Computed values

CoLaPO (space group P4/nmm, #129) / HSE06 / net spin moment 0.2 Bohr magnetons per atom [measured: saturation moment per atom = 0.075 μB (1111-type tetragonal, powder, 5 K, SQUID dc magnetization)]
HfCoFeSi2 (space group I-4m2, #119), neutral Fe vacancy (V_{Fe}), 25 atoms per supercell / r2SCAN / average outward movement of the atoms coordinating the defect site -0.217 Å / max. displacement of host atoms 0.218 Å
Pt7Ti (1 0 0) (space group I4/mmm, #139), 3.9 Å thick / SG4 (remark: doubtful: it includes the strain energy of another functional's geometry) / specific surface energy 2.5 J/m2
AlCo3Ti2 (1 0 0) (space group Cmmm, #65), 4.1 Å thick / PBEsol / electronic density of states near the Fermi level (within about 0.2 eV) 1.153 states/eV per atom / max. atomic spin moment ms 0.000 μ_B